Calculated properties

## β-nickel diphosphate
r2SCAN+U results
calculated band gap: 4.1 eV

## rhombohedral ordered Mg0.5Cd0.5Se0.25S0.75 (R-3m, rhombohedral)
HSE06 results
calculated band gap: 1.3 eV

## tetragonal Li2Mn4Se5 (I-4, tetragonal)
r2SCAN+rVV10 results
calculated band gap: 2.2 eV

## trigonal LiI7O18 (P3, trigonal)
HSE06 results
calculated band gap: 3.6 eV

## orthorhombic PbSO3 (lead(II) sulfite) (Pnma, orthorhombic)
r²SCAN results
calculated band gap: 4.2 eV

## orthorhombic lithium magnesium nitride
r2SCAN+rVV10 results
calculated band gap: 2.9 eV
experimental value: LiMgN (alloy, Fm-3m): band gap = 3.2 eV (photoacoustic spectroscopy)

## orthorhombic Li2VCl4 (Imma, orthorhombic)
PBE results
calculated band gap: 1.5 eV

## trigonal SbTeI (antimony telluroiodide) (P3m1, trigonal)
HSE06 results
calculated band gap: 1.2 eV
experimental value: SbTeI (phase not stated): optical gap = 1.25 eV (along c, light polarised E parallel to c)

## NaAg(NO2)2 (Cm)
HSE06 results
calculated band gap: 3.5 eV

## cubic KSr3SiCl3 (Pm-3m, cubic)
HSEsol results
calculated band gap: 0.5 eV

## orthorhombic Li6AlSb3 (Imm2, orthorhombic)
HSE06 results
calculated band gap: 1.0 eV

## orthorhombic In2WO6 (P21212, orthorhombic)
HSE06 results
calculated band gap: 4.1 eV

## cubic RbKO (F-43m, cubic)
HSE06 results
calculated band gap: 2.8 eV

## orthorhombic Na2H2F3(HF2) (Amm2, orthorhombic)
HSE06 results
calculated band gap: 9.1 eV

## hexagonal La2AuZn2Si (P-6m2, hexagonal)
r²SCAN results
calculated band gap: 0.0 eV

## monoclinic Ac2O(CN2)2 (C2/c, monoclinic)
PBE results
calculated band gap: 3.7 eV

## orthorhombic Li3Mo2N4 (Pmc21, orthorhombic)
r²SCAN results
calculated band gap: 0.0 eV

## rhombohedral ordered LiGa0.5Al0.5O2 (R3m, rhombohedral)
HSE06 results
calculated band gap: 6.6 eV

## cubic Ba2IrNbO6 (Fm-3m, cubic)
HSE06 results
calculated band gap: 3.0 eV

## trigonal KCu3O2 (P-3m1, trigonal)
r2SCAN+rVV10 results
calculated band gap: 1.6 eV

## tetragonal ThOS (thorium oxysulfide) (P4/nmm, tetragonal)
an optimally tuned hybrid with spin-orbit coupling results
calculated band gap: 2.2 eV
experimental value: band gap = 2.22 eV (single crystal, single-crystal optical absorption)

## CrO2Cl2 (P21)
r2SCAN+rVV10 results
calculated band gap: 2.5 eV

## ThTeCl2 (Cmc21)
HSE06 results
calculated band gap: 2.4 eV

## monoclinic MnS3 (C2/m, monoclinic)
PBE results
calculated band gap: 0.0 eV

## cubic Ba2DyNbO6 (barium dysprosium niobate) (Fm-3m, cubic)
r2SCANh results
remark: 4f levels left out
calculated band gap: 4.4 eV

## tetragonal NaCaP (P4/nmm, tetragonal)
HSE06 results
calculated band gap: 2.1 eV

## rhombohedral ScBeAl (R-3m, rhombohedral)
PBE results
calculated band gap: 0.0 eV

## tetragonal CsHBr2 (I4/mcm, tetragonal)
r2SCAN+rVV10 results
calculated band gap: 5.2 eV

## BaLa2S4 (I-42d)
DD-r2SCANH with spin-orbit coupling results
calculated band gap: 3.4 eV

## monoclinic CsCrBrCl2 (Cc, monoclinic)
r2SCAN+rVV10 results
calculated band gap: 0.2 eV

## tetragonal KCuO (I4/mmm, tetragonal)
HSE06 results
calculated band gap: 2.9 eV

## monoclinic LiTeO2Br (P21/m, monoclinic)
r2SCAN+rVV10 results
calculated band gap: 2.9 eV